Simulation summary

When TiSi2-type RuAl2 is calculated with DFT (PBEsol), the volume is 14 Å³ per atom.

When Ti2HfC3 (Immm) is calculated with DFT (PBEsol), the bulk modulus is 257 GPa.

We ran r2SCAN+D3(BJ) on monoclinic GaBP2 (Cm) and found that its volume is 15 Å³ per atom.

We ran MACE-MPA-0 (machine-learned potential) on orthorhombic ZrV2O4 (Imma) (in the TiV2O4 lattice) (remark: doubtful; without LO-TO splitting) and found that its highest zone-center phonon frequency is 759 cm⁻¹.

When trigonal In2CF2 (P-3m1) is calculated with DFT (PBEsol), the volume is 13 Å³ per atom.

When hexagonal TiRhSi (P63/mmc) is calculated with DFT (r2SCAN), the formation energy is -0.9 eV per atom.

When Ta2VMo2 (R-3m) is calculated with PET-MAD-S 1.6 (machine-learned potential), the shear modulus (Hill average) is 67.71 GPa, the Young's modulus (Hill average) is 179.4 GPa, the elastic constant C11 is 257.6 GPa, the elastic constant C12 is 127.6 GPa, the elastic constant C13 is 123.5 GPa and the elastic constant C33 is 268.3 GPa.

We ran hybrid DFT (HSE06) on CaAl2O4 (P6322) and found that its volume is 13 Å³ per atom. Experimentally, CaAl2O4 (P21/c) has a volume of 12.76 Å³/atom (diffraction).

We ran r2SCAN+D3(BJ) on trigonal TiPt2S2Se4 (P3m1) (under biaxial strain of -1.5% in the (0001) plane) and found that its lattice constant a is 3.565 Å, its lattice constant c is 16.83 Å, its density is 7.332 g/cm³, its mean distance to the nearest neighbour is 2.462 Å, its shortest distance from Ti to its first shell of neighbours is 2.432 Å and its longest distance from Ti to its first shell of neighbours is 2.577 Å.

We ran DFT (LDA) on trigonal CsLiTeCl6 (P312) and found that its formation energy is -1.4 eV per atom.

When tetragonal Ti2Cd (I4/mmm) is calculated with AM05, the lowest optical phonon at the zone centre (negative if imaginary) is 115.5 cm⁻¹.

When rhombohedral Ta5W2 (R-3m) is calculated with PET-OMAD-S (machine-learned potential), the volume is 17 Å³ per atom.

When tetragonal V3W2Al (P4/mmm) is calculated with DFT (PBEsol), the resistivity times mean free path, ρλ (in the basal plane) is 13.52 10⁻¹⁶ Ω m², the resistivity times mean free path, ρλ (along c) is 18.15 10⁻¹⁶ Ω m², the Poisson's ratio (Hill average) is 0.318, the longitudinal speed of sound in a polycrystal is 5.534 km/s, the transverse speed of sound in a polycrystal is 2.857 km/s and the elastic Debye temperature is 393.5 K.

We ran DFT (PBEsol) on orthorhombic calcium disulphide (Cmcm) and found that its volume is 23 Å³ per atom.

We ran optPBE-vdW on monoclinic NaAuBaSe2 (P2/c) and found that its volume is 31 Å³ per atom.

We ran revM11 on monoclinic zirconium trisulphide (P21/m) and found that its theoretical band gap is 7.0 eV. When it is measured, the band gap is 2.0 eV (roughly, at an unstated temperature).

When tetragonal HfPtAu2 (P4/mmm) is calculated with HSE12s, the lowest optical phonon at the zone centre (negative if imaginary) is 18.85 cm⁻¹.

When monoclinic Sr4HfPbO8 (P2/m) is calculated with DFT (LDA), the hole mass (harmonic mean over directions) is 2.451 m_e.

When monoclinic InSbS4 (P2/m) (-0.5% strain applied along the [010] axis) is calculated with optPBE-vdW (remark: without LO-TO splitting), the highest zone-center phonon frequency is 323 cm⁻¹.

When rhombohedral Y2InC (R-3m) is calculated with AM05, the mean Fermi velocity is 3.002 10⁵ m/s.

When tetragonal Rh5Zn (P4/mmm) (under biaxial strain of +0.8% in the (001) plane) is calculated with SevenNet-0 (machine-learned potential), the volume is 14 Å³ per atom.

We ran DFT (r2SCAN) on Ru2AlSi (Fm-3m) (remark: without LO-TO splitting) and found that its highest zone-center phonon frequency is 355 cm⁻¹.

We ran DFT (PBEsol) on monoclinic In2GaP2As (C2) and found that its formation energy is -0.2 eV per atom.

We ran HISS on orthorhombic Ti3In (Fmmm) and found that its volume is 18 Å³ per atom.